Computed values

According to HSE06 hybrid DFT, CoSbS [P2_13, #198] has a high-frequency dielectric constant of 16.1, a refractive index n of 4.02, a birefringence Δn of 0.000, a reflectance in the transparent region below the gap of 0.361 and an α_el of 9.88 Å³ per formula unit.
According to HSE06 hybrid DFT, Bi2Ca2O7 [Imma, #74] has a high-frequency dielectric constant of 4.40, a refractive index n of 2.10, a birefringence Δn of 0.062, a reflectance in the transparent region below the gap of 0.125 and an α_el of 19.7 Å³ per formula unit.
At the r2SCAN meta-GGA level, Hf2CaTeO8 [Cmmm, #65] shows a high-frequency dielectric constant of 3.96, an ionic dielectric constant of 11.6, a refractive index n of 1.99, a birefringence Δn of 0.121, a reflectance in the transparent region below the gap of 0.110 and an α_el of 18.0 Å³ per formula unit.
At the r2SCAN meta-GGA level, W2NaK3O8 [C2/c, #15] shows a high-frequency dielectric constant of 2.59, an ionic dielectric constant of 4.57, a refractive index n of 1.61, a birefringence Δn of 0.025, a reflectance in the transparent region below the gap of 0.055 and an α_el of 19.8 Å³ per formula unit.
According to HSE06 hybrid DFT, Bi2BaO4 [C2/m, #12] has a high-frequency dielectric constant of 4.46, a refractive index n of 2.11, a birefringence Δn of 0.192, a reflectance in the transparent region below the gap of 0.128 and an α_el of 16.9 Å³ per formula unit.
According to r2SCAN meta-GGA, Pb3Zn3WO14P2 [P321, #150] has a high-frequency dielectric constant of 4.02, an ionic dielectric constant of 17.7, a refractive index n of 2.01, a birefringence Δn of 0.039, a reflectance in the transparent region below the gap of 0.112 and an α_el of 37.9 Å³ per formula unit.
At the r2SCAN+U and HSE06 level, La2NiCoO6 [R-3] shows a high-frequency dielectric constant of 8.01, an ionic dielectric constant of 16.6, a refractive index n of 2.83, a birefringence Δn of 0.020, a reflectance in the transparent region below the gap of 0.228 and an α_el of 19.2 Å³ per formula unit.
Measurements on TaLaO4 (monoclinic P21/c) find an electronic permittivity of 4.63 (ceramic, 300 K, infrared reflectivity fit). According to r2SCAN meta-GGA, TaLaO4 [P2/c, #13] has a high-frequency dielectric constant of 4.34, an ionic dielectric constant of 12.3, a refractive index n of 2.08, a birefringence Δn of 0.115, a reflectance in the transparent region below the gap of 0.123 and an α_el of 10.4 Å³ per formula unit.
According to r2SCAN and HSE06, NbCuO3F [P-1, #2] has a high-frequency dielectric constant of 3.93, an ionic dielectric constant of 8.31, a refractive index n of 1.98, a birefringence Δn of 0.211, a reflectance in the transparent region below the gap of 0.108 and an α_el of 8.84 Å³ per formula unit.
At the HSE06 hybrid DFT level, Cu3TiO4 [P2/m] shows a high-frequency dielectric constant of 5.94, a refractive index n of 2.44, a birefringence Δn of 0.286, a reflectance in the transparent region below the gap of 0.175 and an α_el of 13.6 Å³ per formula unit.
At the PBEsol+U level, hexagonal NiSe [P63/mmc] shows a high-frequency dielectric constant of 19.3, an ionic dielectric constant of 3.58, a refractive index n of 4.39, a birefringence Δn of 0.142, a reflectance in the transparent region below the gap of 0.396 and an α_el of 6.68 Å³ per formula unit.
At the HSE06 hybrid DFT level, TbNiSO7H3 [P2_12_12_1, #19] shows a high-frequency dielectric constant of 2.80, a refractive index n of 1.67, a birefringence Δn of 0.031, a reflectance in the transparent region below the gap of 0.063 and an α_el of 12.0 Å³ per formula unit.
According to r2SCAN and r2SCAN+rVV10, InCuTeS [Cc, #9] has a high-frequency dielectric constant of 10.5, an ionic dielectric constant of 2.96, a refractive index n of 3.25, a birefringence Δn of 0.141, a reflectance in the transparent region below the gap of 0.280 and an α_el of 18.2 Å³ per formula unit.
Experimentally, NiRbCl3 (P63/mmc) has a refractive index of 1.693 (at 589 nm, in the basal plane, grain immersion in white light). According to r2SCAN+U and HSE06, hexagonal perovskite NiRbCl3 has a high-frequency dielectric constant of 2.90, an ionic dielectric constant of 5.21, a refractive index n of 1.70, a birefringence Δn of 0.090, a reflectance in the transparent region below the gap of 0.067 and an α_el of 11.6 Å³ per formula unit.
According to HSE06 hybrid DFT, Ba7Cl2F12 [P-6, #174] has a high-frequency dielectric constant of 2.50, a refractive index n of 1.58, a birefringence Δn of 0.005, a reflectance in the transparent region below the gap of 0.051 and an α_el of 32.5 Å³ per formula unit.
At the r2SCAN and r2SCAN+rVV10 level, SrSb2O4 [C2/m, #12] shows a high-frequency dielectric constant of 4.03, an ionic dielectric constant of 11.8, a refractive index n of 2.01, a birefringence Δn of 0.227, a reflectance in the transparent region below the gap of 0.112 and an α_el of 15.1 Å³ per formula unit.
At the HSE06 hybrid DFT level, Fe2MgF6 [Pnnm, #58] shows a high-frequency dielectric constant of 2.17, a refractive index n of 1.47, a birefringence Δn of 0.030, a reflectance in the transparent region below the gap of 0.037 and an α_el of 7.52 Å³ per formula unit.
At the r2SCAN meta-GGA level, TbO2H [P2_1/m, #11] shows a high-frequency dielectric constant of 3.53, a refractive index n of 1.88, a birefringence Δn of 0.071, a reflectance in the transparent region below the gap of 0.093, an α_el of 4.90 Å³ per formula unit and a highest polar LO phonon frequency of 3812 cm-1.
According to r2SCAN meta-GGA, La10S19 [P42/n] has a high-frequency dielectric constant of 7.36, an ionic dielectric constant of 10.8, a refractive index n of 2.71, a birefringence Δn of 0.126, a reflectance in the transparent region below the gap of 0.213 and an α_el of 112 Å³ per formula unit.
At the r2SCAN meta-GGA level, CuLa4LiO8 [Cmmm, #65] shows a high-frequency dielectric constant of 5.17, an ionic dielectric constant of 35.4, a refractive index n of 2.27, a birefringence Δn of 0.068, a reflectance in the transparent region below the gap of 0.151 and an α_el of 25.4 Å³ per formula unit.
According to r2SCAN meta-GGA, BaZn2B2O6 [P2_12_12_1, #19] has a high-frequency dielectric constant of 3.06, an ionic dielectric constant of 8.12, a refractive index n of 1.75, a birefringence Δn of 0.050, a reflectance in the transparent region below the gap of 0.074 and an α_el of 13.5 Å³ per formula unit.
At the HSE06 hybrid DFT level, ReBa2LiN4 [P2_1/m, #11] shows a high-frequency dielectric constant of 4.74, a refractive index n of 2.18, a birefringence Δn of 0.025, a reflectance in the transparent region below the gap of 0.137 and an α_el of 18.3 Å³ per formula unit.
According to r2SCAN and HSE06, AgSn(SO4)2 [R-3] (remark: has imaginary modes) has a high-frequency dielectric constant of 3.46, a refractive index n of 1.86, a birefringence Δn of 0.002, a reflectance in the transparent region below the gap of 0.090, an α_el of 16.3 Å³ per formula unit and a highest polar LO phonon frequency of 1262 cm-1.
According to HSE06 hybrid DFT, WCoLaNaO6 [P2_1, #4] has a high-frequency dielectric constant of 4.39, a refractive index n of 2.10, a birefringence Δn of 0.059, a reflectance in the transparent region below the gap of 0.125 and an α_el of 15.3 Å³ per formula unit.